* CdN6 (space group C2), under an applied pressure of 5 GPa: PET-OMAD-S (machine-learned potential) cell volume per atom 11 Å³/atom
* NbZrB4 (space group Pmma), superlattice with a 2 + 2 repeat: WC cell volume per atom 10 Å³/atom
* Zr3HfC4 (space group Cmmm): LDA N(E) within ~0.2 eV of EF 0.146 states/eV per atom
* Zn6S5Se (space group C2/m): LDA (remark: doubtful: it includes the strain energy of another functional's geometry) E_f -0.6 eV per atom
* WRb3O3F3 (space group R3), +1.5% [1-100]/[11-20] shear strain: r²SCAN elastic strain energy 0.152 meV atom⁻¹, shear stress 0.169 GPa
* Be3N2 (space group P6_3/mmc), ε_biax = +2.4% in the (0001) plane: HSE06 calculated bandgap energy 4.7 eV; vs measured: Be3N2 (Ia-3): band gap 3.8 eV (film, ellipsometry)
* Sb2Se (space group P4/nmm): rev-vdW-DF2 N(E) within ~0.2 eV of EF 0.520 states/eV per atom
* wurtz-stannite CdAg2SiS4: PBEsol effective mass of electrons 0.18 m_0
* Ga2LiRbS4 (space group I-4), under biaxial strain of +3% in the (100) plane, other dimensions fixed: HSE06 (remark: without LO-TO splitting) highest optical phonon frequency at Γ 359 cm-1
* K5H4Br (space group Immm): PET-MAD-S 1.6+D3(BJ) (machine-learned potential) E_f -0.7 eV per atom
* Cr4NbTa (space group F-43m): HSE06 K0 269 GPa
* CdPd2Pt2 (space group Immm): PBEsol lowest ω_opt(Γ) (< 0 if imaginary) 66.99 cm-1
* full-Heusler SnRu2Hf: optPBE-vdW N(E) within ~0.2 eV of EF 0.124 states/eV per atom
* TiIr (space group Cmcm), on the lattice of VIr: PBEsol resistivity ρ at 300 K 22 μΩ·cm
* CuNa2AsSe4 (space group I-42m), lattice parameters set to Na2CuAsS4 values: r²SCAN calculated Eg (direct) 0.573 eV
* Co2LaSrN2 (space group P-4m2), lattice parameters set to SrLaRh2N2 values: r²SCAN net spin moment 0.5 μB per atom